First-principles data

When tetragonal SrCaScVO₆ [#82] is calculated with DFT (PBEsol), the V/N is 11.7 A^3/atom.
We ran DFT (LDA) on monoclinic PbGeO₃ [#8] and found that its mean separation ⟨d⟩ between germanium and its 4 closest neighbors is 1.830 Å.
When TaSnTe4 [P2/m] is calculated with rVV10, the density of states N(E) averaged over approximately E_F ± 0.2 eV is 0.482 states/eV per atom.
We ran DFT (PBEsol) on a delta-CsPbI₃(010) slab (9.5 Å thick) and found that its γ_surf is 0.16 J/m2.
We ran SevenNet-l3i5 (machine-learned potential) on a neutral Zr vacancy in ferroelectric orthorhombic ZrO₂ (24-atom cell, O-rich growth conditions) and found that its energy of formation is 5.26 eV.
Measurements on bulk SnS2 (P-3m1) find a smallest direct gap of 2.88 eV (optical measurement). When a two-dimensional structure of berndtite (SnS₂) [#164] (number of layers: 1) is calculated with HSE06@PBE, the computed min. direct gap is 2.660 eV.
When a monoclinic GeSiO₄(010) slab [#7] (14.3 Å thick) is calculated with WC, the E_vac − E_CBM is 4.99 eV.
When the (111) surface of C [Fd-3m] (16.5 Å film, hydrogen-capped) is calculated with DFT (r2SCAN), the valence band maximum below the vacuum level is 3.46 eV.
When tetragonal TiNbRu₂ intermetallic [#123] is calculated with DFT (r2SCAN), the density of states N(E) averaged over approximately E_F ± 0.4 eV is 0.736 states/eV per atom.
We ran DFT (PBE) on the (101̄0) face of trigonal silver fluoride (Ag₂F) [#164] (7.5 Å thick) and found that its vacuum work function is 4.76 eV.
We ran DFT (PBE) on rhombohedral RhAl intermetallic [#166] and found that its V/N is 13.5 A^3/atom.
When a two-dimensional structure of rhombohedral Sb₂Te₃ [#166] (number of layers: 2) is calculated with hybrid DFT (HSE06), the computed min. direct gap is 0.619 eV.
When the (10-10) surface of NiAgCu2 [P-3m1] (6.9 Å film) is calculated with DFT (PBE), the mean distance to the closest neighbouring atom is 2.507 Å, the film thickness (nucleus to nucleus) is 5.325 Å and the closest atom–atom distance is 2.424 Å.
When Ti3MoN2 [Imm2] is calculated with MACE-MPA-0 (machine-learned potential), the Voigt–Reuss–Hill shear modulus is 91.10 GPa, the Hill-averaged Young's modulus is 233.4 GPa, the ν_H is 0.281, the v_L (polycrystal) is 7.118 km/s, the transverse elastic wave velocity in the polycrystal is 3.928 km/s and the Debye temperature (elastic) is 560.9 K.
We ran DFT (LDA) on a monoclinic Ga₄P₂AsSb(010) slab [#8] (8.0 Å thick) and found that its computed bandgap is 0.90 eV.
We ran DFT (PBEsol) on a Si dopant on an In site in trigonal indium gallium aluminum arsenide (InGaAlAs₃) [#156] (1/4 substitution) (remark: doubtful) and found that its substitution energy is 0.78 eV.
We ran DFT (r2SCAN) on monoclinic magnesium cadmium mercury telluride (Mg₂Cd₂HgTe₅) [#5] and found that its heat of formation is -0.68 eV atom⁻¹.
When the (110) surface of α-CsCl [Pm-3m] (23.0 Å film) is calculated with PBE+D3(BJ) (remark: doubtful: it includes the strain energy of another functional's geometry), the γ_surf is 0.25 J/m2.
When an As dopant on a Sb site (next to 2 Se and 4 Te) in triclinic BiSb₃Se₃Te₃ [#1] (1/9 substitution) is calculated with PBE+D3(BJ), the unit-cell parameter a is 4.159 Å, the b lattice parameter is 7.197 Å, the lattice parameter c is 10.10 Å, the mean dopant-site bond length (CN = 6) is 2.884 Å and the change in average atomic volume is -1.014 %.
We ran DFT (r2SCAN) on orthorhombic yttrium hafnium zirconium oxide (Y₄HfZrO₁₀) [#38] and found that its unit-cell parameter a is 10.85 Å, its b lattice parameter is 4.096 Å, its lattice parameter c is 11.19 Å, its theoretical density is 5.246 g/cm3, its mean distance to the closest neighbouring atom is 2.117 Å and its mean separation ⟨d⟩ between yttrium and its 6 closest neighbors is 2.274 Å.
We ran vdW-DF-C09 on Te substituting for Br in Au2BrI [Amm2] (1 in 8) (remark: doubtful: it includes the strain energy of another functional's geometry) and found that its substitution energy is 1.02 eV.
We ran revPBE on a monoclinic Al₃PAsSb(010) slab [#8] (8.2 Å thick) and found that its valence band maximum below the vacuum level is 5.11 eV.
When the (11-20) surface of Hf2ZrCN [R3m] (8.1 Å film) is calculated with DFT (PBEsol), the γ_surf is 2.79 J/m2.
We ran vdW-DF on a sheet of NbSSe [R3m] (1 layer) and found that its density of states N(E) averaged over approximately E_F ± 0.2 eV is 0.949 states/eV per atom.